DFT results

rhombohedral Bi2ZnSe4 (R-3m), 2D form, 1 layer | LDA (VWN) | calculated smallest direct gap 1.082 eV
AlInGa2O6 (R3) | PBEsol | electron effective mass 0.24 electron masses
monoclinic KO3Cl, (010) surface plane, 11.2 Å film | PBEsol+D3(BJ) | calculated band gap 4.6 eV; vs experimental value: bulk KO3Cl (P21/m): band gap 8.0 eV (reflection and photoemission yield spectra)
orthorhombic Ta2TiSi6 (C222), (001) surface plane, 13.2 Å film | PBE | density of states within about 0.2 eV of the Fermi level 0.604 states/eV per atom
rhombohedral Sc4O3Se3 (R32) | PBE | volume 17 Å³ per atom
orthorhombic BN (Fmm2), 2D form, 2 layers | HSE06@PBE | ionization energy 6.6 eV
GaAlAsN (Cm) | revPBE+D3(BJ) (remark: doubtful: it includes the strain energy of another functional's geometry) | formation energy -0.5 eV per atom
monoclinic WTi2Si2Ge4 (C2) | r²SCAN | density 7.769 g/cm³ | mean distance to the nearest neighbour 2.593 Å | lattice constant a 4.826 Å | lattice constant b 8.374 Å | lattice constant c 6.625 Å | β of the conventional cell 90.17 °
KCrS2 (R-3m) | LDA | largest spin moment on one atom 3.303 μB; vs experimental value: ordered moment 3.04 μB (powder, for Cr, neutron diffraction)
rhombohedral BiSnSbTe4 (R3m), 2D form, 1 layer | rev-vdW-DF2 | cleavage energy 0.3 J/m²
orthorhombic SiSeS (I212121) | PBEsol+D3 (remark: doubtful: it relaxed to a cell whose proportions differ from the given one's by over 8%) | shear modulus (Hill average) 20.79 GPa | Young's modulus (Hill average) 50.94 GPa | Poisson's ratio (Hill average) 0.225 | longitudinal speed of sound in a polycrystal 4.161 km/s | transverse speed of sound in a polycrystal 2.478 km/s | elastic Debye temperature 288.2 K
Na4MgTe2Cl2 (I4/mmm), (100) surface, 5.9 Å film | PBE | ionization energy 4.7 eV